DFT results

Crystal	Space group	Case	Functional	Result	measured
BaC2	C2/c	-	HSE06	calculated smallest direct gap 3.590 eV	-
Al5P2AsSb2	R3m	biaxially strained by -2% in the (0001) plane	mBJ	calculated smallest direct gap 1.178 eV	-
SnGe3Si6	I-4m2	uniaxially strained by -1% along [110]	HSE06	calculated smallest direct gap 0.835 eV; energy relative to the unstrained cell 0.785 meV/atom; uniaxial stress, positive in tension -1.127 GPa	-
BaSO4	Cmcm	-	PBEsol	calculated smallest direct gap 5.797 eV	-
Ca2Al2Se5	P-3m1	-	optPBE-vdW	calculated smallest direct gap 0.703 eV	-
HfTiO4	I4_1md	uniaxially strained by +3.6% along [001]	PBEsol	calculated smallest direct gap 2.424 eV	-
2H-SnS2	-	+3% shear deformation between [11-20] and [1-100]	PBE0	calculated smallest direct gap 3.389 eV	unstrained SnS2 (CdI2 type, P-3m1): smallest direct gap = 2.88 eV (single crystal, forbidden direct transitions, optical absorption)
Al4NPAs2	P-4m2	-	PBE0-1/3	calculated smallest direct gap 2.609 eV	-
MgLiCuSnS4	I-4	-	HSE06	calculated smallest direct gap 2.289 eV	-
GaAlN2	P3m1	biaxially strained by +2.4% in the (10-10) plane	LC-ωPBE	calculated smallest direct gap 9.133 eV	-
HfSnO4	Cmmm	biaxially strained by +1% in the (001) plane	HLE17	calculated smallest direct gap 2.701 eV	-
orthorhombic Sb2Se3	-	biaxially strained by -2% in the (100) plane	HSE06+D3	calculated smallest direct gap 1.378 eV; energy relative to the unstrained cell 5.010 meV/atom; mean in-plane stress, positive in tension -1.437 GPa	unstrained Sb2Se3 (orthorhombic, Pnma): smallest direct gap = 1.17 eV (298 K)
Ga3AlN4	P3m1	biaxially strained by +1.2% in the (0001) plane	r2SCAN	calculated smallest direct gap 2.697 eV	Ga3AlN4 (alloy, P63mc): band gap = 3.95 eV (film, 106 nm, 300 K, spectroscopic ellipsometry)
CaCN2	R-3m	-	PBE0@PBE	calculated smallest direct gap 6.372 eV	-
Sn7GeAs8Se8	P2	at p = 2 GPa	r²SCAN+D3(BJ)	calculated smallest direct gap 1.540 eV	-
MgHgZnSe3	P3m1	-3% biaxial strain in the (11-20) plane, other dimensions held	HSE06	calculated smallest direct gap 1.289 eV; energy relative to the unstrained cell 18.86 meV/atom; mean in-plane stress, positive in tension -4.048 GPa	-
LaZnPO	R-3m	uniaxially strained by -3% along [11-20]	r2SCAN	calculated smallest direct gap 1.397 eV	unstrained LaZnPO (P4/nmm): band gap = 1.5 eV (approximate)
Fr2KScI6	Fm-3m	fixed Fr2KYI6 cell	HISS	calculated smallest direct gap 4.033 eV	-
Mg3Hg2SSe4	R3m	-	HISS	calculated smallest direct gap 1.367 eV; hole mass (harmonic mean over directions) 0.306 m_e	-
In3GaAlP5	Cm	-	HSE06	calculated smallest direct gap 1.994 eV	-
RbCuS	I4/mmm	input structure in space group I4/mmm	HSE06	calculated smallest direct gap 2.912 eV	-
GaPbIO6	P312	biaxially strained by +0.5% in the (0001) plane	DD-r²SCANH	calculated smallest direct gap 4.357 eV	-
Cd2MgZn3Se6	P1	-	r2SCAN	calculated smallest direct gap 1.704 eV	-
NOClF4	I4cm	at 3 GPa	r²SCAN+D4	calculated smallest direct gap 2.548 eV	-
GeSi3	P2/m	-	HSE06	calculated smallest direct gap 0.936 eV	-
Pb2HgZn3Te6	P3m1	-	r2SCAN	calculated smallest direct gap 0.720 eV	-
Zn2Ge2P3Sb	C2	uniaxially strained by -2.4% along [010]	HSE06	calculated smallest direct gap 1.389 eV; energy relative to the unstrained cell 3.320 meV/atom; uniaxial stress, positive in tension -1.975 GPa	-
rock-salt MgSe	-	+2.4% uniaxial deformation along [001], cell otherwise fixed	HSE06	calculated smallest direct gap 3.307 eV	unstrained MgSe (zincblende, F-43m): band gap = 4.0 eV
scheelite-type CaMoO4	I4_1/a	biaxially strained by -2% in the (001) plane	RS-DDH	calculated smallest direct gap 5.777 eV	unstrained CaMoO4 (I41/a): band gap = 3.87 eV (powder, optical band gap)
GaAlAs2	P3m1	biaxially strained by +1% in the (0001) plane	r²SCAN0	calculated smallest direct gap 2.320 eV	-
KIrS2	R-3m	-	HSE06	calculated smallest direct gap 2.493 eV	-
Mg4SeTe3	R3m	-	HISS	calculated smallest direct gap 3.203 eV	-